How well do first-principles methods describe SbBr3 (P212121)?

### Density
| source | value | notes |
|---|---|---|
| r2SCAN+D3 | 4.38 g/cm³ | calculated |
| r2SCAN+rVV10 | 4.48 g/cm³ | calculated |
| lab | 4.36 g/cm³ | alpha, calculated from X-ray cell |

### Formation energy
| source | value | notes |
|---|---|---|
| r2SCAN+rVV10 | -0.661 eV/atom | calculated |
| r2SCAN+D3 | -0.666 eV/atom | calculated |
| lab | -260 kJ/mol, or -0.674 eV/atom | formation enthalpy, 298 K |

### Volume
| source | value | notes |
|---|---|---|
| r2SCAN+D3 | 34.25 Å³/atom | calculated |
| r2SCAN+rVV10 | 33.48 Å³/atom | calculated |
| lab | 34.39 Å³/atom | diffraction |